According to HISS, LaGaSiN [P4/nmm] has a volume of 17.6 Å³/atom. According to GFN1-xTB (tight binding), 4H-Ge [P63/mmc] has a volume of 24.4 Å³/atom. When Ge (Fd-3m) is measured, the volume is 22.63 Å³/atom (298 K, diffraction).